Computed values

At the LDA level, hexagonal Sn3P4 (P63/m) shows an elastic constant C44 of 14.42 GPa, a ν_VRH of 0.351, a longitudinal sound speed in the polycrystalline material of 3.961 km s⁻¹, a transverse wave speed c_T in a polycrystalline solid of 1.896 km s⁻¹ and a Debye temperature Θ_D from the average sound velocity of 209.4 K.
According to MACE-MPA-0+D3(BJ) (machine-learned potential), wurtzite ZnSe (P63mc) has an elastic constant C44 of 22.85 GPa, a ν_VRH of 0.327, a longitudinal sound speed in the polycrystalline material of 4.405 km s⁻¹, a transverse wave speed c_T in a polycrystalline solid of 2.236 km s⁻¹ and a Debye temperature Θ_D from the average sound velocity of 262.7 K. Experimentally, ZnSe (F-43m) has a longitudinal speed of sound of 4.37 km/s, a transverse speed of sound of 2.46 km/s and a Debye temperature of 276 K (calorimetric, T→0 limit from published cryogenic heat capacities). Experimentally, ZnSe (zinc blende, F-43m) has a Poisson's ratio of 0.28.
According to PET-MAD-S 1.6 (machine-learned potential), rhombohedral RuMoN2 (R-3m) has an elastic constant C44 of 131.4 GPa, a ν_VRH of 0.340, a longitudinal sound speed in the polycrystalline material of 6.631 km s⁻¹, a transverse wave speed c_T in a polycrystalline solid of 3.265 km s⁻¹ and a Debye temperature Θ_D from the average sound velocity of 509.5 K.
According to PET-MAD-S 1.6+D3(BJ) (machine-learned potential), trigonal In4TeSe2S (P3m1) has an elastic constant C44 of 10.70 GPa.
At the PBE level, δ-NbN shows an elastic constant C44 of 74.06 GPa, a ν_VRH of 0.323, a longitudinal sound speed in the polycrystalline material of 7.599 km s⁻¹, a transverse wave speed c_T in a polycrystalline solid of 3.886 km s⁻¹ and a Debye temperature Θ_D from the average sound velocity of 586.6 K. When NbN (Fm-3m) is measured, the C44 is 117 GPa (295 K, neutron scattering), the Poisson's ratio is 0.26 (sound velocity) and the Debye temperature is 363 K (calorimetric, heat capacity). When NbN (hexagonal epsilon-NbN, P63/mmc) is measured, the longitudinal speed of sound is 8.77 km/s (ceramic, 300 K, ultrasonic interferometry) and the transverse speed of sound is 4.91 km/s (ceramic, 300 K, ultrasonic interferometry).
According to PET-MAD-S 1.6 (machine-learned potential), trigonal ordered Si0.5Sn0.5 (P3m1) has an elastic constant C44 of 27.43 GPa, a ν_VRH of 0.272, a H_V (empirical estimate) of 4.652 GPa, a longitudinal sound speed in the polycrystalline material of 4.691 km s⁻¹, a transverse wave speed c_T in a polycrystalline solid of 2.627 km s⁻¹ and a Debye temperature Θ_D from the average sound velocity of 289.1 K.
According to PBEsol, wurtzite InSb (P63mc) has an elastic constant C44 of 16.62 GPa, a ν_VRH of 0.296, a H_V (empirical estimate) of 3.052 GPa, a longitudinal sound speed in the polycrystalline material of 3.508 km s⁻¹, a transverse wave speed c_T in a polycrystalline solid of 1.888 km s⁻¹ and a Debye temperature Θ_D from the average sound velocity of 192.5 K. Experimentally, InSb (F-43m) has a Knoop hardness of 2.2 GPa, a longitudinal speed of sound of 3.8 km/s and a transverse speed of sound of 1.91 km/s (293 K). Experimentally, InSb (sphalerite, F-43m) has a Poisson's ratio of 0.27. Experimentally, InSb (zincblende, F-43m) has a Debye temperature of 200 K (from elastic constants).
At the r²SCAN level, fcc Ru shows an elastic constant C44 of 270.8 GPa, a ν_VRH of 0.244, a longitudinal sound speed in the polycrystalline material of 6.996 km s⁻¹, a transverse wave speed c_T in a polycrystalline solid of 4.069 km s⁻¹ and a Debye temperature Θ_D from the average sound velocity of 563.7 K. Measurements on Ru (P63/mmc) find a longitudinal speed of sound of 6530 m/s and a transverse speed of sound of 3.93 km/s (single crystal, 295 K). Measurements on Ru (hcp, P63/mmc) find a Poisson's ratio of 0.25 (298 K, annealed). Measurements on Ru (hexagonal, P63/mmc) find a Debye temperature of 600 K (approximate).
At the MACE-MPA-0 (machine-learned potential) level, tetragonal MnFePtNi5 (P4/mmm) shows an elastic constant C44 of 127.2 GPa, a ν_VRH of 0.293, a longitudinal sound speed in the polycrystalline material of 5.603 km s⁻¹, a transverse wave speed c_T in a polycrystalline solid of 3.033 km s⁻¹ and a Debye temperature Θ_D from the average sound velocity of 440.3 K.
According to MACE-MPA-0 (machine-learned potential), rhombohedral TaNbV3Mn (R3m) has an elastic constant C44 of 86.46 GPa.
At the AM05 level, hexagonal InP (P63mc) (same cell size and shape as InAs) shows an elastic constant C44 of 24.81 GPa, a ν_VRH of 0.175, a longitudinal sound speed in the polycrystalline material of 4.221 km s⁻¹, a transverse wave speed c_T in a polycrystalline solid of 2.648 km s⁻¹ and a Debye temperature Θ_D from the average sound velocity of 283.0 K. As measured, InP (zincblende, F-43m) has a Poisson's ratio of 0.369 (single crystal, 300 K, stress and transverse strain within {111} plane, from measured elastic constants, ultrasonic wave velocities). As measured, unstrained InP (F-43m) has a longitudinal speed of sound of 5.13 km/s. As measured, unstrained InP (zincblende, F-43m) has a transverse speed of sound of 3.103 km/s (300 K, one of two shear modes) and a Debye temperature of 321 K (0 K).
According to MACE-MPA-0 (machine-learned potential), tetragonal CaTiO2Se (P4/mmm) has an elastic constant C44 of 25.79 GPa, a ν_VRH of 0.264, a longitudinal sound speed in the polycrystalline material of 6.520 km s⁻¹, a transverse wave speed c_T in a polycrystalline solid of 3.695 km s⁻¹ and a Debye temperature Θ_D from the average sound velocity of 485.9 K.